At the r2SCAN+rVV10 level, Tl4SSe (C2/m) (-1.6% biaxial strain in the (010) plane) shows a volume of 30.1 Å³ per atom. According to GFN1-xTB (tight binding), orthorhombic Sn4Ge3Si3 (Imm2) has a volume of 26.7 Å³ per atom. According to PET-OMat-S (machine-learned potential), tetragonal Ag3Ni (P4/mmm) has a volume of 15.9 Å³ per atom. According to r2SCAN, trigonal TaMoSi2C4 (P3m1) (P3m1-ordered, unlike-pair fraction 40%) has a volume of 12.0 Å³ per atom. According to vdW-DF, orthorhombic GeH3Cl (Cmc21) has a volume of 17.8 Å³ per atom. According to r2SCAN, tetragonal FeIr6Cu (P4/mmm) (-3.6% [110] uniaxial strain) has a volume of 13.6 Å³ per atom. At the PBEsol level, monoclinic Na4GaCl5 (C2/m) shows a volume of 22.7 Å³ per atom. According to PBEsol, orthorhombic Fe5Zn (Cmmm) has a volume of 11.3 Å³ per atom. According to rVV10, monoclinic C2H6Se6 (P21/c) (at a pressure of 6 GPa) has a volume of 13.9 Å³ per atom. At the PBEsol level, monoclinic Cd3Zn3S2Se4 (Pm) shows a volume of 24.1 Å³ per atom. According to r2SCAN, CsVAs2O7 (C2) has a volume of 18.6 Å³ per atom. According to HSE06+D3(BJ), monoclinic GeSSe (P2) has a volume of 23.4 Å³ per atom. At the PBEsol level, rhombohedral Ba6Mn2N6O (R-3) shows a volume of 20.1 Å³ per atom. According to rVV10, monoclinic C2ZnN2Se2 (C2/m) (at a pressure of 0.5 GPa) has a volume of 18.7 Å³ per atom. At the r2SCAN level, double perovskite Ca3WO6 ((100) plane strained biaxially by +1%) shows a volume of 13.1 Å³ per atom. In experiments on unstrained Ca3WO6 (P21/c), the volume is 12.91 Å³/atom (diffraction). According to r2SCAN, orthorhombic YHfNO2 (I212121) (at a pressure of 5 GPa) has a volume of 12.7 Å³ per atom. According to PBEsol, rhombohedral Sc4RhPd2Ga (R-3m) has a volume of 17.4 Å³ per atom. At the PBEsol level, Sc3InN4 (Pm-3m) (+1% biaxial strain in the (001) plane) shows a volume of 11.7 Å³ per atom. According to PBEsol, rhombohedral Hg7Se6Te (R3m) (at a pressure of 0.5 GPa) has a volume of 29.5 Å³ per atom. At the PET-MAD-S 1.6 (machine-learned potential) level, tetragonal SrCdW2O8 (I-4) shows a volume of 13.5 Å³ per atom. According to BEEF-vdW, cubic SrMoS3 (Pm-3m) (at a pressure of 6 GPa) has a volume of 20.6 Å³ per atom. According to BEEF-vdW, TiNi2 (Immm) has a volume of 12.6 Å³ per atom. According to EAM (force field), orthorhombic Ti2Co3NiAl10 (Amm2) (+0.8% [010] uniaxial strain) (remark: doubtful: it relaxed to a cell whose proportions differ from the given one's by over 8%) has a volume of 15.4 Å³ per atom. At the PET-OMAD-S (machine-learned potential) level, orthorhombic HgZn3S4 (Amm2) (Ima2 ordering) shows a volume of 20.6 Å³ per atom. At the HSE06+D3 level, monoclinic C10H8N2S2 (P21/c) (at a pressure of 0.5 GPa) shows a volume of 10.5 Å³ per atom. Measurements on C10H8N2S2 (P21/c) at ambient pressure find a volume of 10.94 Å³/atom (153 K, diffraction). At the PBEsol level, orthorhombic In2Al2NAs3 (Pmm2) shows a volume of 21.5 Å³ per atom. According to PBEsol, monoclinic Sc2Sb2Se3Te3 (Pm) (remark: doubtful: the cells may differ in a second way, such as a distortion that only some of them made, so their differences needn't come from the stated change) has a volume of 27.4 Å³ per atom. At the HSE06 level, tetragonal La3Si2 (P4/mbm) shows a volume of 28.2 Å³ per atom. At the PET-OMat-S (machine-learned potential) level, monoclinic Cs2U2O7 (C2/m) ((001) plane strained biaxially by +0.75%) shows a volume of 20.8 Å³ per atom. At the PBEsol level, monoclinic VAu4 (C2/m) ((100) plane strained biaxially by +2%) shows a volume of 16.6 Å³ per atom. According to PBEsol, monoclinic Zn3Sb2 (C2/m) ((010) plane strained biaxially by +1.2%) has a volume of 24.8 Å³ per atom. According to PBEsol, Zr6ZnSb2 (P-62m) (at 2 GPa) has a volume of 21.0 Å³ per atom.